Formula	Symmetry	Theory	Result	observed
Heusler Co2MnSi	-	r²SCAN	α_V/3 at 300 K (r2SCAN, full QHA) 8.6 ×10⁻⁶ K⁻¹; r²SCAN fraction of the positive part of CTE(300 K) compensated by modes with γ_i < 0 0.0 %	-
Li1 Nb1 Te2	P63/mmc, #194	r²SCAN, fully quasi-harmonic	α_V/3 at 300 K (r2SCAN, full QHA) 17.9 ×10⁻⁶ K⁻¹	-
α-tantalum hemicarbide	-	r²SCAN, fully quasi-harmonic	α_V/3 at 300 K (r2SCAN, full QHA) 4.5 ×10⁻⁶ K⁻¹	linear thermal expansion coefficient = 7.8 10⁻⁶/K
half-Heusler HfIrSb	F-43m, #216	r²SCAN, fully quasi-harmonic	α_V/3 at 300 K (r2SCAN, full QHA) 6.6 ×10⁻⁶ K⁻¹	-
La4 Si3	I-43d, #220	r²SCAN	α_V/3 at 300 K (r2SCAN, full QHA) 9.6 ×10⁻⁶ K⁻¹; r²SCAN fraction of the positive part of CTE(300 K) compensated by modes with γ_i < 0 0.0 %	-
anti-Ruddlesden–Popper Ca4As2O	I4/mmm	r²SCAN	α_V/3 at 300 K (r2SCAN, full QHA) 18.1 ×10⁻⁶ K⁻¹; r²SCAN percentage of the remaining modes' thermal expansion offset at 300 K by modes that stiffen with increasing volume 0.0 %; adiabatic temperature change with pressure dT_ad/dP (300 K, r2SCAN) 8.5 K/GPa	-
B4 C1 Zr3	R-3m, #166	r²SCAN	α_V/3 at 300 K (r2SCAN, full QHA) 5.4 ×10⁻⁶ K⁻¹; r²SCAN percentage of the remaining modes' thermal expansion offset at 300 K by modes that stiffen with increasing volume 0.0 %	-
HfTiRe2	Fm-3m	r²SCAN, fully quasi-harmonic	α_V/3 at 300 K (r2SCAN, full QHA) 6.7 ×10⁻⁶ K⁻¹	-
Ag3Sn	P63/mmc	r²SCAN	α_V/3 at 300 K (r2SCAN, full QHA) 30.1 ×10⁻⁶ K⁻¹; r²SCAN fraction of the positive part of CTE(300 K) compensated by modes with γ_i < 0 0.0 %; tensile modulus × squared mean CLTE (300 K, r2SCAN) 37.6 J/(m³ K²)	Ag3Sn (Pmmn): linear thermal expansion coefficient = 22.2 10⁻⁶/K (289 to 509 K)
Al2 Ga3 Sb4 Si1	C2, #5	r²SCAN	α_V/3 at 300 K (r2SCAN, full QHA) 6.1 ×10⁻⁶ K⁻¹; r²SCAN fraction of the positive part of CTE(300 K) compensated by modes with γ_i < 0 21 %	-
wurtzite magnesium sulfide	P63mc, #186	r²SCAN	α_V/3 at 300 K (r2SCAN, full QHA) 5.5 ×10⁻⁶ K⁻¹; r²SCAN fraction of the positive part of CTE(300 K) compensated by modes with γ_i < 0 35 %	MgS (cubic, Fm-3m): linear thermal expansion coefficient = 14.6 10⁻⁶/K
B1 N1 Nb2	Cmcm, #63	r²SCAN, fully quasi-harmonic	α_V/3 at 300 K (r2SCAN, full QHA) 6.1 ×10⁻⁶ K⁻¹	-
Li1 P1 Rh2	Fm-3m, #225	r²SCAN	α_V/3 at 300 K (r2SCAN, full QHA) 14.9 ×10⁻⁶ K⁻¹; r²SCAN percentage of the remaining modes' thermal expansion offset at 300 K by modes that stiffen with increasing volume 0.0 %	-
ZnV2O6	Pbcn	r²SCAN	α_V/3 at 300 K (r2SCAN, full QHA) 10.3 ×10⁻⁶ K⁻¹; r²SCAN fraction of the positive part of CTE(300 K) compensated by modes with γ_i < 0 0.0 %; absolute deviation of the average CLTE at 300 K from 17 × 10⁻⁶/K, calculated with r²SCAN 7.3 ×10⁻⁶ K⁻¹	-
MgTi2CN2	P-3m1	r²SCAN	α_V/3 at 300 K (r2SCAN, full QHA) 9.4 ×10⁻⁶ K⁻¹; r²SCAN percentage of the remaining modes' thermal expansion offset at 300 K by modes that stiffen with increasing volume 0.0 %	-
Na2 O5 Pb1 Sr2	P-1, #2	r²SCAN	α_V/3 at 300 K (r2SCAN, full QHA) 16.0 ×10⁻⁶ K⁻¹; r²SCAN percentage of the remaining modes' thermal expansion offset at 300 K by modes that stiffen with increasing volume 0.0 %; mismatch between the r2SCAN mean linear thermal expansion coefficient at 300 K and 17 × 10⁻⁶ K⁻¹ 2.1 ×10⁻⁶ K⁻¹	-
La2ThBe3Si3	P63/mcm	r²SCAN+rVV10	α_V/3 at 300 K (r2SCAN, full QHA) 7.6 ×10⁻⁶ K⁻¹; r²SCAN percentage of the remaining modes' thermal expansion offset at 300 K by modes that stiffen with increasing volume 0.0 %	-
α-boron suboxide	-	r²SCAN	α_V/3 at 300 K (r2SCAN, full QHA) 2.6 ×10⁻⁶ K⁻¹; r²SCAN fraction of the positive part of CTE(300 K) compensated by modes with γ_i < 0 0.0 %	-
RbLaO2	R-3m	r²SCAN, fully quasi-harmonic	α_V/3 at 300 K (r2SCAN, full QHA) 14.8 ×10⁻⁶ K⁻¹	-
Ni8 Sc1 Sn4 Tm3	Pm-3m, #221	r²SCAN	α_V/3 at 300 K (r2SCAN, full QHA) 19.7 ×10⁻⁶ K⁻¹; r²SCAN fraction of the positive part of CTE(300 K) compensated by modes with γ_i < 0 0.0 %	-
Ba1 Eu2 O5 Si1	I4/mcm, #140	r²SCAN	α_V/3 at 300 K (r2SCAN, full QHA) 17.2 ×10⁻⁶ K⁻¹; r²SCAN fraction of the positive part of CTE(300 K) compensated by modes with γ_i < 0 0.0 %	-
alpha-boron oxide	P3121, #152	r²SCAN	α_V/3 at 300 K (r2SCAN, full QHA) 16.2 ×10⁻⁶ K⁻¹; r²SCAN fraction of the positive part of CTE(300 K) compensated by modes with γ_i < 0 5 %	B2O3 (amorphous): linear thermal expansion coefficient = 15.93 10⁻⁶/K (273 to 373 K)
B-vanadium pentoxide	C2/c, #15	r²SCAN	α_V/3 at 300 K (r2SCAN, full QHA) 8.8 ×10⁻⁶ K⁻¹; r²SCAN fraction of the positive part of CTE(300 K) compensated by modes with γ_i < 0 0.0 %; absolute deviation of the average CLTE at 300 K from 17 × 10⁻⁶/K, calculated with r²SCAN 8.7 ×10⁻⁶ K⁻¹	V2O5 (Pmmn): linear thermal expansion coefficient = 17.2 10⁻⁶/K (303 to 902 K, X-ray powder diffraction)
DyPtGa	Pnma	r²SCAN	α_V/3 at 300 K (r2SCAN, full QHA) 12.7 ×10⁻⁶ K⁻¹; r²SCAN fraction of the positive part of CTE(300 K) compensated by modes with γ_i < 0 0.0 %	-
Au1 H3 Mg3 Ni2	Pmmm, #47	r²SCAN, fully quasi-harmonic	α_V/3 at 300 K (r2SCAN, full QHA) 22.3 ×10⁻⁶ K⁻¹	-
BaTb2O4	Pnma	r²SCAN	α_V/3 at 300 K (r2SCAN, full QHA) 10.0 ×10⁻⁶ K⁻¹; r²SCAN fraction of the positive part of CTE(300 K) compensated by modes with γ_i < 0 0.0 %	-
In1 Sn7	P-43m, #215	r²SCAN	α_V/3 at 300 K (r2SCAN, full QHA) 6.8 ×10⁻⁶ K⁻¹; r²SCAN percentage of the remaining modes' thermal expansion offset at 300 K by modes that stiffen with increasing volume 30 %	-